Computed values

[r²SCAN] Ag2InGaO4 in P2/m: energy of the next band above the CBM at the same k-point, relative to the CBM = 2.68 eV, minimum energy spacing between the highest and second-highest valence bands near the band edge = 0.15 eV, effective hole mass mh* along the direction of smallest mass = 0.76 m_0, highest hole effective mass in any crystal direction = 1.96 m_0, depth of the highest opposite-spin valence state below the valence band maximum = 0.00 eV, energy separation between the highest and second-highest valence bands at the VBM k-point = 0.17 eV
[r2SCAN+rVV10] cubic NbTl3Se4 in I-43m: density ρ = 6.97 g/cm3, formation energy with respect to competing phases = -48 meV atom⁻¹, crystal binding energy relative to isolated atoms = 3.74 eV/atom
[r²SCAN] orthorhombic SnMgSr in Pnma: average energy of a set of vacancies = 1.62 eV
[r²SCAN] cubic PdMgLiSb in F-43m: bulk modulus = 79 GPa
[r²SCAN] cubic MnHf2 in Fd-3m, spin-restricted: density ρ = 12.83 g/cm3, crystal binding energy relative to isolated atoms = 5.25 eV/atom, density of states at the Fermi level = 0.49 per eV per atom
[r²SCAN] Ir3Si2 in Pnma: E_form = -0.41 eV/atom
[HSE] monoclinic CdBa2Br6 in P2_1/c: calculated smallest valence-to-conduction band separation at the same k-point = 4.65 eV
[the study of adsorption in HSE06+D4 (starting from r2SCAN's structures)] HgGeS in P21/m, (102) surface: CO adsorption energy (HSE06+D4) = -0.18 eV
[r²SCAN] Ti3VMo in P21/m, (010) surface: γ_surf = 2.25 J/m²
[r2SCAN+rVV10] In2TeSe in P-3m1: atomic volume = 32.6 A^3/atom
[r²SCAN] Zr3SiO8 in I-42m: depth of the in-gap state of the self-trapped hole = 1.40 eV, self-trapping energy EST of a hole = 0.48 eV
[r²SCAN] tetragonal Ta5Ge3 in I4/mcm, species: O2: −ΔE_rxn for O2 uptake = 8.12 eV per molecule, first-step O2 uptake by mass = 17.8 %
[r²SCAN] rhombohedral Ti3MgLa2Ba2O12(11-26) surface in R-3m: E_vac − E_VBM = 5.63 eV
[r2SCAN+rVV10] Cd4SeS3 in Pmn21: bulk modulus = 61 GPa
[r²SCAN] α-quartz silica: atomic volume = 12.6 A^3/atom; vs experiment: volume 12.62 Å³/atom (diffraction)
[r²SCAN] orthorhombic Sn3Ru2La3(010) surface in Cmcm: WF = 2.72 eV
[r2SCAN+D4] rhombohedral Bi2GeS4 in R3m: E_form = -0.32 eV/atom
[r2SCAN+rVV10] chalcopyrite AgAlS2 in I-42d: smallest vertical gap to the next band up among states near the conduction band edge = 0.55 eV, minimum directional electron effective mass = 0.24 m_0, m*e along the heaviest axis = 0.25 m_0, abs(Ec↑ − Ec↓) = 0.00 eV, energy of the next band above the CBM at the same k-point, relative to the CBM = 0.61 eV, minimum energy spacing between the highest and second-highest valence bands near the band edge = 0.24 eV
[HSE06, as a correction to r2SCAN+rVV10] ZnIn2Se4 in I-4, (102) surface: HSE06 ionisation potential (IP) = 6.53 eV, EA (HSE06) = 4.59 eV
[HSE] Nowotny–Juza lithium zinc arsenide: calculated smallest valence-to-conduction band separation at the same k-point = 1.51 eV, density ρ = 4.68 g/cm3, formation energy with respect to competing phases = -118 meV atom⁻¹; vs experiment: band gap 1.51 eV, density 4.58 g/cm³ (zincblende)
[r2SCANh] trigonal ZnMgSeS in P3m1: atomic volume = 22.8 A^3/atom
[HSE] AgCuIn2Sn2S8 in Imm2: calculated band gap Eg = 1.38 eV
[r²SCAN] MnP-type chromium phosphide in Pnma, spin-restricted: E_form = -0.43 eV/atom; vs experiment: CrP (Pnma): formation enthalpy -124 kJ/mol (give or take 0.044, at 298 K, by chemical transport)
[r²SCAN] tetragonal Ni5B3 in I4/mcm: bulk modulus = 271 GPa